DFT results

wurtzite InP, -1% strain applied along the [0001] axis
functional: Vashishta (force field)
average volume per atom: 25.7 A^3/atom
expt.: unstrained InP (F-43m): volume 25.03 Å³/atom (diffraction)

Ga3In3P5As (space group P3m1, no. 156), under +3% shear between [1-100] and [0001]
functional: PBE0@PBE
computed band gap E_g: 1.38 eV

Sb2Te3, free-standing 2D crystal, biaxially strained in plane by -1.5%
functional: GGA-PBE
electron affinity (EA): 4.09 eV

AlGaScN3 (space group P3m1, no. 156)
functional: GGA-PBE
computed band gap E_g: 2.41 eV